Within rev-vdW-DF2, InBiSb2S3Te3 (space group Cm) (Cm order with 100% unlike pairs) is found to have an onset of strong absorption (10 per μm) of 0.997 eV, a reflectance at 589 nm of 59.36 %, an extinction coefficient at 589 nm of 3.712, a refractive index at 193 nm of 1.278 and an extinction coefficient at 193 nm of 1.583.
Within DFT-PBEsol, Co₃Ni (space group P6̄m2) (at 16 GPa) is found to have a net magnetic moment of 1.32 μB per atom.
Within DFT (LDA), Ti5Ta (space group P-62m) (remark: doubtful: it includes the strain energy of another functional's geometry) is found to have a formation energy of 0.09 eV per atom.
Within r2SCAN+D3(BJ), dinitrogen oxide (space group Pnma) (at 8 GPa) (remark: doubtful) is found to have a hole mass (harmonic mean over directions) of 2.591 m_e.
GaAlAsSb (space group Pmc21) was studied in PET-OMat-S (machine-learned potential), where its bulk modulus equals 53 GPa.
BaBi2O6 (space group C2/c) was studied in DFT (r2SCAN), where its formation energy equals -1.50 eV per atom.
Within r2SCAN+SOC, CuWS₄ (space group P2/c) (at 6 GPa) is found to have a density of states within about 0.4 eV of the Fermi level of 0.467 states/eV per atom.
VCu₅ (space group Cmmm) was studied in DFT (r2SCAN), where its formation energy equals 0.11 eV per atom.
AlNbF₈ (space group Amm2) was studied in TASK, where its onset of strong absorption (10 per μm) equals 7.190 eV, its reflectance at 589 nm equals 3.161 %, its refractive index at 589 nm equals 1.433, its extinction coefficient at 589 nm equals 0.000, its refractive index at 193 nm equals 1.619 and its extinction coefficient at 193 nm equals 0.037.
Within DFT (r2SCAN), Ba6Se4S (space group C2/m) is found to have a formation energy of -2.14 eV per atom.
B2 nickel monoaluminide was studied in DFT (LDA), where its volume equals 11.4 Å³ per atom. Measurements on NiAl (Pm-3m) find a volume of 11.96 Å³/atom (diffraction).
CsKOsO₄ (space group I4̄) (on the lattice of CsRbOsO4) was studied in vdW-DF3-opt1, where its calculated band gap equals 1.40 eV.
Cd₂InSbO₆ (space group R3) was studied in SevenNet-0+D3(BJ) (machine-learned potential), where its bulk modulus equals 149 GPa.
Sc₅Bi₄Se (space group I4/mmm) was studied in SevenNet-0 (machine-learned potential) (remark: without LO-TO splitting), where its highest zone-center phonon frequency equals 232 cm⁻¹.
Within hybrid DFT (HSE06), Zn2Sn2BiAsSb2 (space group P1) (remark: doubtful) is found to have a calculated band gap of 0.24 eV.
AlB2-type niobium diboride (space group P6/mmm) (+6.75% shear strain between [1-100] and [11-20]) was studied in mBEEF, where its density of states within about 0.2 eV of the Fermi level equals 0.329 states/eV per atom, its mean Fermi velocity equals 8.413 10⁵ m/s, its energy relative to the unstrained cell equals 33.77 meV/atom and its shear stress equals 17.51 GPa.
HfSSe (space group C2/m) was studied in r2SCAN+rVV10, where its calculated smallest direct gap equals 1.075 eV.
Within DFT (LDA), CoAg (space group R3̄m) (at 8 GPa) is found to have a density of states within about 0.2 eV of the Fermi level of 1.193 states/eV per atom, a mean Fermi velocity of 3.107 10⁵ m/s, a spin polarisation near the Fermi level of -74.13 %, a largest spin moment on one atom of 1.632 μB, a magnetocrystalline anisotropy (positive for an easy axis) of -0.097 meV/atom and a magnetocrystalline anisotropy per volume (positive for an easy axis) of -1.181 MJ/m³.
CuTiNS (space group R3̄m) was studied in PET-OMat-S (machine-learned potential), where its bulk modulus equals 126 GPa.
Co₂Mn₃ (space group C2/m) was studied in DFT-PBEsol (remark: not the ground state; doubtful), where its density of states within about 0.2 eV of the Fermi level equals 1.326 states/eV per atom, its spin polarisation near the Fermi level equals 2.68 % and its largest spin moment on one atom equals 1.130 μB.
TaPd₂Au (space group I4/mmm) was studied in DFT-PBEsol, where its formation energy equals -0.38 eV per atom.
Within HSEsol, Sr₂Au₂Bi (space group Immm) is found to have a density of states within about 0.2 eV of the Fermi level of 0.365 states/eV per atom.
Within DFT (LDA), BaRhRuSn₂ (space group P4/nmm) (remark: doubtful: it includes the strain energy of another functional's geometry) is found to have a formation energy of -0.34 eV per atom.
Within DFT-PBEsol, Sr₂PbH₈ (space group C2/m) is found to have a mean electron effective mass of 0.52 electron masses.